Calculations on monoclinic SnPtS2Se2 (space group #12) with DFT (PBE) (remark: doubtful: the gap is so narrow that the bands may be inverted) yield a hole eff. mass (directional harmonic avg.) of 0.360 m_0.

Calculations on orthorhombic V4Co2Ni2SiGe3 (space group #42) with DFT (r2SCAN) (remark: doubtful: it includes the strain energy of another functional's geometry) yield a formation energy of -0.35 eV/atom.

With PBE+D3(BJ), we obtain for Hf3Zr4TaS16 (space group P3m1) a density of 5.195 g/cm^3, an average nearest-neighbour interatomic distance of 2.537 Å, a unit-cell edge length a of 3.581 Å, a cell parameter along the c axis of 45.88 Å, a mean interatomic distance between hafnium and its 6 nearest neighbouring atoms of 2.532 Å and a mean interatomic distance between tantalum and its 6 nearest neighbouring atoms of 2.515 Å.

With DFT (PBEsol), we obtain for orthorhombic PtCu3(110) surface (space group #47) (4.3-Å-thick slab) a workfunction of 5.20 eV.

With PET-OMAD-S (machine-learned potential), we obtain for ZrMoP2 (space group P-6m2) a formation energy of -1.04 eV/atom.

With Stillinger-Weber (force field), we obtain for tetragonal Zn5S4Te (space group #119) a lowest optical-branch frequency at the BZ center (negative for an imaginary mode) of 52.04 cm^-1.

With DFT-LDA, we obtain for a neutral Sn vacancy defect in rhombohedral TiSn3S7Te (space group #160) (pure-element reservoirs, 24-atom supercell) (remark: doubtful: a reported test of magnetic order or of stability may not show what is said of it) a defect formation energy of 2.67 eV.

Calculations on the (11-20) surface of BeCdSSe (space group R3m) (5.8 Å film) with TPSS yield a conduction band minimum below the vacuum level of 3.63 eV.

Calculations on vacancy-ordered double perovskite Cs2PtBr6(110) surface (space group #225) (11.3-Å-thick slab) with DFT (PBEsol) yield a computed direct band gap of 1.330 eV. Measurements on bulk Cs2PtBr6 (Fm-3m) find an optical gap of 1.88 eV (powder).

Calculations on Heusler Ni2MnIn(110) surface (4.3-Å-thick slab) with PW91 yield a net spin moment of 1.14 μB/atom.

With DFT (PBE), we obtain for gamma-Ge3N4 (remark: doubtful) a hole eff. mass (directional harmonic avg.) of 0.777 m_0.

Calculations on In3Ga2AlP6 (space group C2) with DFT (PBEsol) yield a unit-cell edge length a of 12.70 Å, a b of 5.648 Å, a cell parameter along the c axis of 8.015 Å, a density of 4.252 g/cm^3, an average nearest-neighbour interatomic distance of 2.417 Å and a cell angle beta (conventional cell) of 108.8 °.

With DFT (PBE), we obtain for monoclinic NiP2(001) surface (space group #15) (12.1-Å-thick slab) (remark: doubtful: it includes the strain energy of another functional's geometry) a γ_surf of 1.66 J/m2.

With SCAN, we obtain for Ga substituting for Si (site 5 of 5) in Ge3Si5 (space group Pm) (1 in 20) (remark: doubtful: it includes the strain energy of another functional's geometry) an energy of substitution of 0.55 eV.

Calculations on rhombohedral TlBiS2(11-20) surface (space group #166) (8.2-Å-thick slab) with PBE0@PBE yield a computed direct band gap of 2.760 eV. Experimentally, bulk TlBiS2 (R-3m) has a band gap of 0.4 eV.

With RPBE, we obtain for bcc Fe(110) surface (space group #229) (5.9-Å-thick slab) a D(E) averaged from about 0.2 eV below to about 0.2 eV above EF of 1.036 states/eV per atom, a spin polarisation in the vicinity of the Fermi level of -34.97 % and a largest single-site spin moment (m_max) of 2.605 μB.

With PBE+D3(BJ), we obtain for the (11-20) surface of GeSiCSn (space group P3m1) (5.6 Å film) a workfunction of 4.79 eV.

Calculations on a 2D form of monoclinic InGa3Se4 (space group #8) (1L) with HSE06@PBE yield a computed direct band gap of 2.688 eV.

With DFT (PBEsol), we obtain for rhombohedral Li2TaNbO6 (space group #146) a computed largest eigenvalue gap in the neighborhood of the Fermi level of 3.534 eV and a computed HOMO-LUMO energy gap ΔEHL of 3.534 eV.

With DFT (PBEsol), we obtain for the (111) surface of Mn3Ge (space group Pm-3m) (6.2 Å film) a D(E) averaged from about 0.2 eV below to about 0.2 eV above EF of 1.398 states/eV per atom, a spin polarisation in the vicinity of the Fermi level of -3.02 % and a largest single-site spin moment (m_max) of 2.009 μB.

Calculations on FeCoB (space group Fmmm) with r2SCAN+rVV10 yield a D(E) averaged from about 0.2 eV below to about 0.2 eV above EF of 0.538 states/eV per atom, a spin polarisation in the vicinity of the Fermi level of -53.22 % and a largest single-site spin moment (m_max) of 2.342 μB.

With PET-OMat-S (machine-learned potential), we obtain for trigonal Mg2SnS3(10-10) surface (space group #164) (16.4-Å-thick slab) a γ_surf of 0.63 J/m2.

Calculations on chalcopyrite GaAlP2(110) surface (9.6-Å-thick slab) with HSE06@PBE yield an ionisation energy of 5.98 eV.

With DFT (PBE), we obtain for NbW2 (space group I4/mmm) (under -1.6% of biaxial strain in the (001) plane) a unit-cell edge length a of 3.164 Å and a cell parameter along the c axis of 9.805 Å.